Calculated properties

DFT (PBEsol) gives wurtzite CdS (-1.2% biaxial strain in the (11-20) plane) a cell length a of 4.107 Å, a cell parameter along the c axis of 6.640 Å, a density of 4.883 g/cm^3, an average distance from each atom to its closest neighbor of 2.515 Å, a shortest Cd–neighbor distance in the first coordination shell of 2.515 Å and a longest Cd bond length in the first coordination shell of 2.521 Å. When unstrained CdS (hexagonal, P63mc) is measured, a = 4.14, c = 6.71 Å and the density is 4.82 g/cm³ (298 K).
DFT (r2SCAN) gives the hafnium titanium niobium silicide HfTiNb2Si4 (Pm, No. 6) (-0.75% biaxial strain in the (100) plane) a cell length a of 5.100 Å, a lattice constant b of 3.689 Å, a cell parameter along the c axis of 6.542 Å, a density of 7.077 g/cm^3, an average distance from each atom to its closest neighbor of 2.501 Å and a shortest Nb–neighbor distance in the first coordination shell of 2.596 Å.
DFT (PBEsol) predicts that Al2Au intermetallic (I4/mcm, No. 140) (+0.75% biaxial strain in the (110) plane) has a cell length a of 6.207 Å, a cell parameter along the c axis of 5.382 Å, a density of 8.040 g/cm^3, an average distance from each atom to its closest neighbor of 2.658 Å, a shortest Au–neighbor distance in the first coordination shell of 2.691 Å and a longest Au bond length in the first coordination shell of 2.727 Å. Experimentally, unstrained Al2Au (fcc, Fm-3m) has a density of 7.71 g/cm³ (X-ray density from lattice constant).
DFT (r2SCAN) predicts that the hafnium zirconium carbide HfZr3C4 (Pm-3m, No. 221) (+2% uniaxial strain along [111]) has a cell length a of 4.713 Å, a density of 7.940 g/cm^3, an average distance from each atom to its closest neighbor of 2.356 Å, a shortest Hf–neighbor distance in the first coordination shell of 2.356 Å, a longest Hf bond length in the first coordination shell of 2.356 Å and an average transverse strain of -0.387 %.
DFT (PBEsol) gives La2AlInGeSi (Imm2, No. 44) (+0.75% uniaxial strain along [100]) a cell length a of 4.339 Å, a lattice constant b of 4.387 Å, a cell parameter along the c axis of 15.01 Å, a density of 6.049 g/cm^3, an average distance from each atom to its closest neighbor of 2.721 Å and a shortest Al–neighbor distance in the first coordination shell of 2.439 Å.
DFT (PBE) predicts that the calcium cadmium oxide CaCdO2 (P4/mmm, No. 123) (+2.4% biaxial strain in the (001) plane) has a cell length a of 3.480 Å, a cell parameter along the c axis of 4.713 Å, a density of 5.368 g/cm^3, an average distance from each atom to its closest neighbor of 2.356 Å, a shortest O–neighbor distance in the first coordination shell of 2.356 Å and a longest O bond length in the first coordination shell of 2.461 Å.
DFT (PBEsol) predicts that the cobalt nickel silicide CoNi2Si6 (Immm, No. 71) (-1.5% biaxial strain in the (001) plane) has a cell length a of 3.723 Å, a lattice constant b of 5.270 Å, a cell parameter along the c axis of 11.45 Å, a density of 5.099 g/cm^3, an average distance from each atom to its closest neighbor of 2.288 Å and a shortest Si–neighbor distance in the first coordination shell of 2.281 Å.
DFT (r2SCAN) predicts that the tantalum niobium chromium nitride TaNb4CrN6 (P3m1, No. 156) (+0.8% uniaxial strain along [11-20]) has a cell length a of 2.926 Å, a cell parameter along the c axis of 16.90 Å, a density of 9.080 g/cm^3, an average distance from each atom to its closest neighbor of 2.186 Å, a shortest Nb–neighbor distance in the first coordination shell of 2.201 Å and a longest Nb bond length in the first coordination shell of 2.233 Å.
DFT (PBEsol) gives a sheet of HfSnSeS3 (-2% uniaxial strain along a shortest lattice vector) a cell length a of 7.108 Å, a lattice constant b of 12.86 Å, an average distance from each atom to its closest neighbor of 2.551 Å, a separation of the outermost nuclei along the surface normal of 3.319 Å, a shortest Se–neighbor distance in the first coordination shell of 2.646 Å and a longest Se bond length in the first coordination shell of 2.732 Å.
PBE+U gives the nickel manganese oxide Ni2Mn2O7 (Fd-3m, No. 227) a cell length a of 9.501 Å.
DFT (PBE) predicts that GeSc2Se2Te2 (Imm2, No. 44) (at 1 GPa) has a cell length a of 5.617 Å, a lattice constant b of 5.776 Å, a cell parameter along the c axis of 11.28 Å, a density of 5.224 g/cm^3, an average distance from each atom to its closest neighbor of 2.707 Å and a shortest Ge–neighbor distance in the first coordination shell of 2.623 Å.
PBE+U gives GdCu5In intermetallic (Pnma, No. 62) a cell length a of 8.353 Å, a lattice constant b of 5.084 Å and a cell parameter along the c axis of 10.56 Å.
DFT (PBEsol) predicts that AgCu2Sn intermetallic (Amm2, No. 38) has a cell length a of 4.371 Å, a lattice constant b of 5.660 Å, a cell parameter along the c axis of 9.949 Å, a density of 9.543 g/cm^3, an average distance from each atom to its closest neighbor of 2.685 Å and a shortest Cu–neighbor distance in the first coordination shell of 2.613 Å.
DFT (PBEsol) gives the cadmium indium aluminum oxide CdInAlO4 (R3m, No. 160) a cell length a of 3.317 Å, a cell parameter along the c axis of 26.93 Å, a density of 6.178 g/cm^3, an average distance from each atom to its closest neighbor of 1.995 Å, a shortest In–neighbor distance in the first coordination shell of 2.172 Å and a longest In bond length in the first coordination shell of 2.208 Å.
r2SCAN+D3(BJ) gives the tin selenide SnSe2 (Ibam, No. 72) (+1% uniaxial strain along [100]) a cell length a of 6.434 Å, a lattice constant b of 9.230 Å, a cell parameter along the c axis of 6.656 Å, a density of 4.649 g/cm^3, an average distance from each atom to its closest neighbor of 2.553 Å and a shortest Se–neighbor distance in the first coordination shell of 2.553 Å. Experiment gives unstrained SnSe2 (trigonal, P-3m1) a density of 6.01 g/cm³.
DFT (PBEsol) gives the cobalt nickel silicide Co2NiSi6 (P-3m1, No. 164) (-1.5% biaxial strain in the (0001) plane) a cell length a of 3.717 Å, a cell parameter along the c axis of 9.300 Å, a density of 5.149 g/cm^3, an average distance from each atom to its closest neighbor of 2.277 Å, a shortest Si–neighbor distance in the first coordination shell of 2.267 Å and a longest Si bond length in the first coordination shell of 2.644 Å.
DFT (PBEsol) predicts that the scandium tantalum oxide ScTaO4 (P-4m2, No. 115) has a cell length a of 3.482 Å, a cell parameter along the c axis of 5.138 Å, a density of 7.729 g/cm^3, an average distance from each atom to its closest neighbor of 2.012 Å and a minimum Ta–neighbor distance d_min of 1.976 Å.
DFT (r2SCAN) predicts that HfNbNO3 (P21, No. 4) (-1.5% biaxial strain in the (001) plane) has a cell length a of 4.970 Å, a lattice constant b of 5.003 Å, a cell parameter along the c axis of 5.335 Å, a density of 8.440 g/cm^3, an average distance from each atom to its closest neighbor of 1.996 Å and a shortest Nb–neighbor distance in the first coordination shell of 1.925 Å.
DFT (PBEsol) gives SnSiO4 (P2, No. 3) (-1.5% uniaxial strain along [010]) a cell length a of 5.771 Å, a lattice constant b of 5.170 Å, a cell parameter along the c axis of 8.404 Å, a density of 4.229 g/cm^3, an average distance from each atom to its closest neighbor of 1.718 Å and a shortest Si–neighbor distance in the first coordination shell of 1.621 Å.
DFT (PBEsol) gives Pt2Ni2GeSi3 (Pm, No. 6) (+0.8% biaxial strain in the (001) plane) a cell length a of 5.427 Å, a lattice constant b of 3.502 Å, a cell parameter along the c axis of 5.801 Å, a density of 10.01 g/cm^3, an average distance from each atom to its closest neighbor of 2.329 Å and a shortest Ge–neighbor distance in the first coordination shell of 2.347 Å.
PBE+D3(BJ) predicts that beta-GaS (started as P63/mmc) has a cell length a of 3.591 Å, a cell parameter along the c axis of 15.45 Å, a density of 3.920 g/cm^3, an average distance from each atom to its closest neighbor of 2.341 Å and a minimum Ga–neighbor distance d_min of 2.341 Å. Measurements on GaS (P63/mmc) find a = 3.587, c = 15.492 Å (hexagonal) and a density of 3.86 g/cm³ (298 K).
DFT (r2SCAN) gives ZrTi3Si2Ge2 (Pm, No. 6) (-1% biaxial strain in the (001) plane) a cell length a of 5.109 Å, a lattice constant b of 3.634 Å, a cell parameter along the c axis of 7.335 Å, a density of 5.677 g/cm^3, an average distance from each atom to its closest neighbor of 2.524 Å and a shortest Ge–neighbor distance in the first coordination shell of 2.449 Å.
DFT (PBEsol) predicts that the iron bismuth iodide FeBiI (Pmn21, No. 31) (-0.75% uniaxial strain along [001]) has a cell length a of 3.744 Å, a lattice constant b of 5.847 Å, a cell parameter along the c axis of 6.469 Å, a density of 9.185 g/cm^3, an average distance from each atom to its closest neighbor of 2.606 Å and a shortest Bi–neighbor distance in the first coordination shell of 2.606 Å.
DFT (LDA) gives In4PAsSb2 (I-4, No. 82) (-0.75% biaxial strain in the (001) plane) a cell length a of 6.157 Å, a cell parameter along the c axis of 12.44 Å, a density of 5.695 g/cm^3, an average distance from each atom to its closest neighbor of 2.610 Å, a shortest As–neighbor distance in the first coordination shell of 2.616 Å and a longest As bond length in the first coordination shell of 2.616 Å.
DFT (r2SCAN) predicts that Hf2ZrCN (R3m, No. 160) (-1.5% biaxial strain in the (0001) plane) has a cell length a of 3.225 Å, a cell parameter along the c axis of 23.96 Å, a density of 10.95 g/cm^3, an average distance from each atom to its closest neighbor of 2.225 Å, a shortest C–neighbor distance in the first coordination shell of 2.204 Å and a longest C bond length in the first coordination shell of 2.358 Å.
DFT (PBEsol) gives Hf2CN (R-3m, No. 166) a cell length a of 3.223 Å, a cell parameter along the c axis of 31.48 Å, a density of 13.48 g/cm^3, an average distance from each atom to its closest neighbor of 2.254 Å, a shortest N–neighbor distance in the first coordination shell of 2.248 Å and a longest N bond length in the first coordination shell of 2.311 Å.
DFT (PBE) gives CaRe2PAs (P3m1, No. 156) (at 4 GPa) a cell length a of 3.948 Å, a cell parameter along the c axis of 6.979 Å, a density of 9.136 g/cm^3, an average distance from each atom to its closest neighbor of 2.469 Å and an average distance from the Re site to the atoms in its nearest-neighbour shell of 2.528 Å.
DFT (PBEsol) predicts that the potassium niobium oxide K3NbO8 (I-42m, No. 121) (-2% biaxial strain in the (110) plane) has a cell length a of 6.784 Å, a cell parameter along the c axis of 7.609 Å, a density of 3.210 g/cm^3, an average distance from each atom to its closest neighbor of 1.823 Å, a shortest O–neighbor distance in the first coordination shell of 1.486 Å and a longest O bond length in the first coordination shell of 1.487 Å. In experiments on unstrained K3NbO8 (K3CrO8 type, I-42m), a = 6.79, c = 7.88 Å.
DFT (PBEsol) gives NaBaCeSbO6 (F-43m) (-0.5% uniaxial strain along [111]) a cell length a of 8.389 Å, a density of 5.831 g/cm^3 and an average transverse strain of 0.221 %.
DFT (PBE) gives Al12Sb3PAs8 (Cm, No. 8) (+1% biaxial strain in the (001) plane) a cell length a of 13.82 Å, a lattice constant b of 12.52 Å, a cell parameter along the c axis of 7.096 Å, a density of 3.632 g/cm^3, an average distance from each atom to its closest neighbor of 2.498 Å and a shortest P–neighbor distance in the first coordination shell of 2.413 Å.
DFT (PBE) predicts that the niobium copper silicide Nb5Cu4Si4 (I4/m, No. 87) (+1% biaxial strain in the (001) plane) has a cell length a of 10.34 Å, a cell parameter along the c axis of 3.580 Å, a density of 7.216 g/cm^3, an average distance from each atom to its closest neighbor of 2.453 Å, a shortest Si–neighbor distance in the first coordination shell of 2.348 Å and a longest Si bond length in the first coordination shell of 2.820 Å. Experiment gives unstrained Nb5Cu4Si4 (I4/m) a = 10.191, c = 3.6 Å (diffraction).
DFT (PBEsol) predicts that CuZr intermetallic (Cm, No. 8) (+1% biaxial strain in the (010) plane) has a cell length a of 6.463 Å, a lattice constant b of 8.078 Å, a cell parameter along the c axis of 5.438 Å, a density of 7.532 g/cm^3, an average distance from each atom to its closest neighbor of 2.615 Å and a shortest Zr–neighbor distance in the first coordination shell of 2.698 Å. Measurements on unstrained CuZr (amorphous) find a density of 7.404 g/cm³.